First-principles data

When LaAlO [P4/nmm] (+2% biaxial strain in the (001) plane, other dimensions held) is calculated with r2SCAN, the DOS near E_F (about ±0.2 eV) is 0.492 states/eV per atom, the strain energy is 7.023 meV atom⁻¹ and the mean biaxial stress (tension positive) is 2.505 GPa.
When AgCr4MnSe8 [No. 216] (-2.4% equibiaxial strain in (001), other strain components zero) is calculated with PBEsol+DMFT, the long-time d-shell moment in the paramagnet (maximum over sites) is 4.129 μB and the max. d-shell μ_inst is 4.218 μB.
We ran PBEsol on MnCu4Al5 [P4/mmm] and found that its average volume per atom is 12.7 A^3/atom.
When NbSi [Amm2] is calculated with rSCAN (remark: doubtful: it includes the strain energy of another functional's geometry), the total-energy difference E − E_Cmmm is -13.46 meV atom⁻¹.
When CuBS2 [No. 4] (-0.75% strain applied along the [001] axis) is calculated with DD-RSH-CAM, the calculated bandgap is 2.50 eV. Experimentally, CuBS2 (I-42d) has an optical gap of 3.61 eV (at an unstated temperature, by diffuse reflectance, on a powder).
We ran WC on vanadium(IV) oxide [No. 58] (cell parameters taken from MnO2) and found that its DOS near E_F (about ±0.2 eV) is 0.494 states/eV per atom, its spin polarization around the Fermi energy is 89.71 % and its maximum local spin moment is 0.880 μB.
We ran LDA on MnNi4 [I4/m] and found that its DOS near E_F (about ±0.2 eV) is 1.689 states/eV per atom, its spin polarization around the Fermi energy is 25.06 % and its maximum local spin moment is 1.411 μB. In the lab, Ni0.8Mn0.2 (alloy) shows an ordered moment of 0.98 μB (for Mn, 96 K, in 20 kOe field, neutron diffuse scattering).
When AlBiTe [No. 62] is calculated with r2SCAN, the E_f is -0.31 eV per atom.
When LuCu6Se8 [No. 225] is calculated with PBEsol, the Hill-averaged Poisson ratio is 0.412, the polycrystalline longitudinal sound velocity is 3.850 km s⁻¹, the polycrystalline transverse sound velocity is 1.488 km s⁻¹ and the θ_D from the mean sound velocity is 170.9 K.
When Ca2CdZnSe4 [No. 38] is calculated with r2SCAN, the onset energy of strong light absorption (abs. coeff. 10/μm) is 3.270 eV, the optical reflectivity at a wavelength of 589 nm is 19.05 %, the refractive index at 589 nm is 2.549, the optical constant k at λ = 589 nm is 0.016, the refractive index at 193 nm is 1.757 and the optical constant k at λ = 193 nm is 1.361.
We ran EAM (force field) on Pt7Ni [No. 225] and found that its lowest ω_opt(Γ) (< 0 if imaginary) is 68.77 cm-1.
When Pb3HgZnS5 [No. 160] is calculated with PBEsol, the calculated smallest direct gap is 0.975 eV.
We ran r2SCAN on Mn3FePd4 [No. 10] (-0.5% isotropic strain within the (001) plane) and found that its calculated bandgap is 0.00 eV.
We ran TM on Nb2RuIrO8 [Imm2] and found that its average volume per atom is 11.4 A^3/atom.
When tetragonal barium metatitanate [No. 99] (+1.2% strain applied along the [110] axis) is calculated with LDA, the average volume per atom is 12.4 A^3/atom. In experiments on unstrained BaTiO3 (P4mm), the volume is 12.86 Å³/atom (diffraction).
We ran PBEsol on delafossite silver aluminium oxide [No. 166] (-1.6% strain applied along the [1-100] axis) and found that its calculated smallest direct gap is 2.744 eV.
When SnGe3Se3Te [Pm] (+3.38% shear strain between [010] and [100]) is calculated with LDA, the calculated bandgap is 0.22 eV.
We ran rSCAN on TiFeGa [I4mm] (on the lattice of VFeGa) and found that its calculated bandgap is 0.00 eV.
We ran SevenNet-l3i5 (machine-learned potential) on Zr6O3N [No. 148] and found that its average volume per atom is 14.5 A^3/atom.
We ran r2SCAN on Mg2PbH6 [No. 162] and found that its hole effective mass (harmonic mean over directions) is 0.390 mₑ, its Hill-averaged shear modulus G_H is 22.97 GPa, its E_VRH is 58.55 GPa, its elastic tensor component C11 is 82.39 GPa and its elastic tensor component C12 is 30.87 GPa.
When CrPd2Zn6 [No. 12] is calculated with MACE-MPA-0 (machine-learned potential) (remark: without LO-TO splitting), the highest phonon wavenumber at q = 0 (without LO–TO splitting) is 196 cm-1.
When PtMn [P4/mmm] (+2.25% uniaxial strain along [100]) is calculated with LDA (remark: doubtful: the run may have ended in a false, metastable or unconverged electronic or spin state), the DOS near E_F (about ±0.4 eV) is 0.749 states/eV per atom and the maximum local spin moment is 3.281 μB. As measured, unstrained PtMn (P4/mmm) has an ordered moment of 4.3 μB (for Mn, atomically ordered).
When LiLuNiGe [No. 216] is calculated with optB86b-vdW, the E_f is -0.58 eV per atom.
When In2SnF4 [No. 139] is calculated with LDA (remark: without LO-TO splitting), the highest phonon wavenumber at q = 0 (without LO–TO splitting) is 340 cm-1.